formula & space group & system & method & remark & magnetic moment [μB/atom] & experiment \\
\hline
Mn2AuZn & P4/mmm & - & DFT-PBEsol & - & 0.0 & - \\
NiFe9 & P-6m2 & - & LAK & - & 2.5 & Fe0.9Ni0.1 (alloy, Im-3m): saturation moment per atom = 2.26 μB \\
MnZn4 & Im-3m & +2% uniaxial strain along [001] & PW91 & not the ground state & 0.0 & - \\
EuCd$_2$Sb$_2$ & P$\bar{3}$m1 & at 6 GPa & RPBE & - & 1.4 & EuCd2Sb2 (trigonal, P-3m1) at ambient pressure: saturation moment per atom = 1.4 μB (single crystal, in a saturating field, 2 K, isothermal magnetisation) \\
CrRh$_6$B$_3$ & Cm & - & DFT-PBE & - & 0.0 & - \\
Hf$_2$TiCrN$_4$ & P2/m & - & SCAN & - & 0.0 & - \\
Cd$_3$Mn$_2$Te$_5$ & R$\bar{3}$m & - & DFT-PBE & not the ground state & 0.9 & - \\
Ti$_2$MnFe & P4/mmm & +0.75% biaxial strain in the (001) plane & DFT-PBE & - & 0.1 & - \\
MnNF & Pmn21 & -1% uniaxial strain along [001] & DFT-PBEsol & - & 0.7 & - \\
rutile NiF$_2$ & P4$_2$/mnm & +0.8% uniaxial strain along [110] & DFT-PBEsol & - & 0.0 & - \\
D019 Fe$_3$Sn & - & spins alternating (0001) planes & revPBE & - & 0.0 & Fe3Sn (P63/mmc): saturation moment per atom = 1.7 μB (single crystal, 2 K, SQUID magnetometry) \\
MnV2SnO6 & P21/m & - & PBE+U & - & 0.1 & - \\
Pb2CoWS6 & Fm-3m & at 8 GPa & AM05 & - & 0.1 & - \\
ReSSe & P$\bar{6}$m2 & on the lattice of WSSe & r2SCAN+rVV10 & - & 0.2 & - \\
SrBi$_2$Mn$_2$O$_8$ & R$\bar{3}$ & - & PBE+U & - & 0.0 & - \\
Cr$_3$PtN & Pm$\bar{3}$m & +3.6% biaxial strain in the (111) plane & DFT-PBEsol & - & 0.3 & - \\
Cd$_3$MnSe$_4$ & Pmm2 & - & DFT-PBE & - & 0.0 & - \\
MnPtPdNi & Pmmm & - & DFT-PBE & - & 1.2 & - \\
SrMnTaO$_5$ & C2/c & - & DFT-r2SCAN & - & 0.0 & - \\
Sn$_2$FeTaO$_6$ & P4/mmm & - & DFT-PBE & not the ground state & 0.4 & - \\
Co$_2$Pd$_3$As & C2/m & - & DFT-PBE & - & 0.5 & - \\
ZrMn2 & Fd-3m & on the lattice of ZrV2 & DFT-PBE & - & 0.7 & - \\
LiSrV2O6 & Cmmm & - & PBE+U & - & 0.1 & - \\
MnFePtCo & P4mm & -2.4% biaxial strain in the (100) plane & DFT-PBEsol & doubtful & 0.0 & - \\